With r2SCAN+D3(BJ), we obtain for HfZr2TiSe8 in P2/m (+0.5% biaxial strain in the (100) plane) a cell volume per atom of 24.7 A^3/atom.
Calculations on ordered Zr0.5Hf0.5SSe in #164 with PBE+D3(BJ) yield a cell volume per atom of 22.9 A^3/atom.
With DFT (PBE), we obtain for TaNbO5 in #6 (-1.5% uniaxial strain along [001]) a cell volume per atom of 14.0 A^3/atom.
With MACE-MPA-0 (machine-learned potential), we obtain for CoPdNi2 in #160 a cell volume per atom of 12.3 A^3/atom.
With GFN1-xTB (tight binding), we obtain for GaP in R-3m a cell volume per atom of 23.6 A^3/atom. In experiments on GaP (F-43m), the volume is 20.24 Å³/atom (diffraction).
Calculations on FeCoNi in #44 (+2% uniaxial strain along [100]) with DFT (PBEsol) yield a cell volume per atom of 10.7 A^3/atom.
With PET-OMAD-S (machine-learned potential), we obtain for LaPd2Si2 in #139 a cell volume per atom of 17.7 A^3/atom.
Calculations on Ni4Bi3Sb in P-6m2 with DFT (PBEsol) yield a cell volume per atom of 18.4 A^3/atom.
With SevenNet-0 (machine-learned potential), we obtain for LaYAl2O6 in #44 (-1.5% uniaxial strain along [001]) a cell volume per atom of 10.7 A^3/atom.
Calculations on ordered Ba1.5Sr0.5ZrO4 in #38 with rigid-ion Morse (force field) yield a cell volume per atom of 16.8 A^3/atom.
Calculations on CdZnO2 in R3m with DFT (PBE) yield a cell volume per atom of 14.6 A^3/atom.
Calculations on Mn6GaSn in #187 with MACE-MPA-0 (machine-learned potential) yield a cell volume per atom of 13.3 A^3/atom.